First-principles data

We ran DFT-r2SCAN on Ga2PAs (space group P3m1) and found that its calculated widest gap near the Fermi level is 1.344 eV and its calculated gap between filled and empty levels is 1.344 eV. In experiments on Ga2PAs (alloy, F-43m), the band gap is 2.0 eV (300 K).

We ran r2SCAN+D3(BJ)-ATM on MgCdSSe (space group P3m1) and found that its bulk modulus is 56 GPa.

When a nanosheet of tin monoxide (space group Pmn2₁) (3-layer slab) is calculated with PBE+D3(BJ), the electron affinity is 3.30 eV. In the lab, SnO (P4/nmm) shows an electron affinity of 3.8 eV (printed film about 4 nm thick, UPS).

When the (10-10) surface of α-Ta2C (space group P-3m1) (13.4 Å film) is calculated with DFT-PBEsol, the mean distance to the nearest neighbour is 2.151 Å, the distance between the film's outermost nuclei is 12.06 Å and the shortest distance between two atoms is 2.091 Å.